How well do first-principles methods describe YbRhIn (Pnma)?

Volume: expt.: 20.30 Å³/atom (diffraction) | calculated: DFT (r2SCAN) 21 Å³/atom